{"compound": "GeSi2N4", "space_group": "Pm, no. 6", "system": "biaxially strained by -2% in the (100) plane", "method": "GGA-PBEsol", "harmonic mean of the directional hole effective masses [m_0]": 1.322, "E_strain [meV per atom]": 11.74, "⟨σ∥⟩ (tension positive) [GPa]": -8.667}
{"compound": "NbCu", "space_group": "P-6m2", "method": "GGA-PBEsol", "cell volume per atom [Å³ per atom]": 14.8}
{"compound": "CrMnSeTe", "space_group": "P3m1, no. 156", "method": "GGA-PBEsol", "remark": "doubtful: the run may have ended in a false, metastable or unconverged electronic or spin state", "D_calc [g/cm^3]": 7.986, "mean nearest-neighbour (NN) spacing [Å]": 2.359, "unit-cell edge length a [Å]": 3.931, "c-axis lattice parameter [Å]": 4.872, "mean bond length between the Mn site and its 8 nearest neighbours [Å]": 2.537}
{"compound": "Pb3ZrHfSnO9", "space_group": "Pm", "system": "-0.5% uniaxial strain along [100]", "method": "GGA-PBEsol", "cell volume per atom [Å³ per atom]": 14.1}
{"compound": "Fe4Co3Pt", "space_group": "P4/mmm, no. 123", "method": "EAM (force field)", "remark": "doubtful: it relaxed to a cell whose proportions differ from the given one's by over 8%", "compression modulus [GPa]": 208}
{"compound": "TiSn3S5Se3", "space_group": "P3m1, no. 156", "system": "-1.2% [1-100] uniaxial strain", "method": "LDA", "remark": "doubtful: the gap is so narrow that the bands may be crossed or inverted", "theoretical direct band gap [eV]": 0.210}
{"compound": "SnSi7C8", "space_group": "Cm, no. 8", "system": "at p = 3 GPa", "method": "r²SCAN", "unit-cell edge length a [Å]": 21.18, "lattice parameter b [Å]": 3.122, "c-axis lattice parameter [Å]": 5.416, "D_calc [g/cm^3]": 3.946, "mean nearest-neighbour (NN) spacing [Å]": 1.884, "shortest Sn–neighbor distance in the first coordination shell [Å]": 2.053}
{"compound": "AgAsSe2", "space_group": "P3m1, no. 156", "method": "GGA-PBE", "D_calc [g/cm^3]": 5.081, "mean nearest-neighbour (NN) spacing [Å]": 2.517, "unit-cell edge length a [Å]": 4.527, "c-axis lattice parameter [Å]": 6.274, "mean bond length between the As site and its 4 nearest neighbours [Å]": 2.593}
{"compound": "Mo2Se3Te", "space_group": "P3m1, no. 156", "system": "biaxially strained by -1% in the (0001) plane", "method": "GW (G₀W₀@PBE)", "remark": "doubtful", "theoretical VBM–CBM gap [eV]": 0.78, "lab value": "Mo2Se3Te (alloy, P63/mmc): optical gap = 1.42 eV (1 layer, photoluminescence peak)"}
{"compound": "In2AlN3", "space_group": "Cmc21, no. 36", "system": "at p = 20 GPa", "method": "SevenNet-0 (machine-learned potential)", "cell volume per atom [Å³ per atom]": 12.7}
{"compound": "Y2SnSiO7", "space_group": "Cm", "method": "r2SCAN+rVV10", "electron effective mass [m_0]": 0.51}
{"compound": "HfZr2TiN4", "space_group": "Pmm2, no. 25", "method": "r²SCAN", "cell volume per atom [Å³ per atom]": 11.3}
{"compound": "tetratantalum hafnium pentacarbide (HfTa4C5)", "space_group": "R-3m, no. 166", "method": "PET-OMAD-S (machine-learned potential)", "remark": "without LO-TO splitting", "ω_max(Γ) [cm^-1]": 689}
{"compound": "Fe3In", "space_group": "Pm-3m, no. 221", "method": "GGA-PBE", "lowest ω_opt(Γ) (< 0 if imaginary) [cm^-1]": 131.1}
{"compound": "wurtzite CdTe", "space_group": "P63mc", "method": "MACE-MPA-0+D3(BJ) (machine-learned potential)", "cell volume per atom [Å³ per atom]": 35.1, "lab value": "CdTe (F-43m): volume = 34.01 Å³/atom (diffraction)"}
{"compound": "InSbSe2Te", "space_group": "R3m, no. 160", "method": "HSE06@PBE", "remark": "doubtful: the step to a band edge, which was taken from another method's bands, may not hold here", "theoretical direct band gap [eV]": 0.442}